ordered Mo0.5W0.5Se3 (space group P4mm) | r2SCAN+rVV10 (remark: doubtful: it includes the strain energy of another functional's geometry) | E_f 0.17 eV per atom
ZnGeNAs (space group P3m1) | DFT (PBEsol) | D(E) averaged from about 0.2 eV below to about 0.2 eV above E_F 0.515 states/eV per atom
ordered In0.25Ga0.375Al0.375N (space group Pm), -3% biaxial strain in the (001) plane | r2SCAN meta-GGA | hole effective mass m_h* harmonically averaged over directions 0.666 m₀ | E_strained − E_unstrained 28.27 meV atom⁻¹ | half-trace of the in-plane stress tensor (compression negative) -12.90 GPa
InB2Sb3 (space group Fmm2) | r2SCAN meta-GGA | D(E) averaged from about 0.2 eV below to about 0.2 eV above E_F 0.146 states/eV per atom
ordered As2Se1.5S1.5, 2D sheet, +4% uniaxial strain along a shortest lattice vector, other dimensions held | DFT (PBEsol) | mean distance to the closest neighbouring atom 2.316 Å | vertical height h between the lowest and highest atoms 2.775 Å | shortest bond length from Se to its first coordination sphere 2.393 Å | longest Se–neighbour distance in the first coordination sphere 2.452 Å
K2SeBr3I3 (space group R3m) | PET-OMat-S (machine-learned potential) | mean atomic volume 39.2 Å³/atom
cubic KTaO3, +2.4% biaxial strain in the (111) plane | r2SCAN meta-GGA | E_strained − E_unstrained 16.50 meV atom⁻¹ | half-trace of the in-plane stress tensor (compression negative) 8.722 GPa
ordered Ge0.4Si0.6 (space group Cm), -2% biaxial strain in the (010) plane | DFT (PBEsol) (remark: doubtful: the gap is so narrow that the bands may be crossed or inverted) | computed min. direct gap 0.736 eV
NaCl-type NaBr, -3.6% biaxial strain in the (001) plane, other dimensions held | DFT (PBEsol) (remark: doubtful) | E_strained − E_unstrained 13.63 meV atom⁻¹
Sr2HfSnO6 (space group Fm-3m) | DFT (PBEsol) | electron effective mass 0.35 m₀
AlInN2 (space group Cm), +0.75% biaxial strain in the (001) plane | DFT (PBEsol) | hole effective mass m_h* harmonically averaged over directions 0.377 m₀ | E_strained − E_unstrained 1.225 meV atom⁻¹ | half-trace of the in-plane stress tensor (compression negative) 2.035 GPa
tetragonal NbRu, at 10 GPa | vdW-DF-C09 | mean Fermi velocity ⟨v_F⟩ 4.865 10⁵ m/s
InAlNSb (space group Pmm2) | DFT (PBE) | D(E) averaged from about 0.2 eV below to about 0.2 eV above E_F 0.310 states/eV per atom | shear modulus (VRH average) 24.53 GPa | Hill Young's modulus E_H 65.72 GPa
Ag2BiGaO4 (space group P-3m1) | DFT-LDA | E_f -1.11 eV per atom
ordered Ge0.25Si0.75O2 (space group Pmmm), at 10 GPa | DFT-LDA | electron effective mass 0.55 m₀
ilmenite-type ZnSiO3 (space group R-3) | r2SCAN meta-GGA | E_f -2.37 eV per atom [experiment: ZnSiO3 (phase not stated): formation enthalpy -294.6 kcal/mol (298 K)]
ordered CdW0.5Mo0.5O4 (space group P2), +2.4% uniaxial strain along [001] | PBE+rVV10L (remark: doubtful) | hole effective mass m_h* harmonically averaged over directions 1.730 m₀
rutile (TiO2) | DFT (PBEsol) | computed min. direct gap 1.781 eV [experiment: smallest direct gap 3.2 eV (rutile)]
ordered PbS0.8Se0.2 (space group I4/mmm) | r2SCAN meta-GGA | mean atomic volume 27.0 Å³/atom
CoPtNi2 (space group Pmm2) | SevenNet-0 (machine-learned potential) (remark: without LO-TO splitting) | highest optical phonon frequency at Γ 253 cm⁻¹
YPd2Si2 (space group I4/mmm) | LAK | mean atomic volume 17.5 Å³/atom
SnGe2N4 (space group Imma), -2% biaxial strain in the (001) plane | DFT (PBEsol) (remark: doubtful) | hole effective mass m_h* harmonically averaged over directions 1.161 m₀
In2AlPSb2 (space group P3m1) | PBE+D4 | lowest ω_opt(Γ) (< 0 if imaginary) 31.38 cm⁻¹
fluorite-type CoSi2 (space group Fm-3m), +0.8% biaxial strain in the (001) plane | GFN1-xTB (tight binding) | mean atomic volume 13.7 Å³/atom [experiment: unstrained CoSi2 (Fm-3m): volume 12.87 Å³/atom (diffraction)]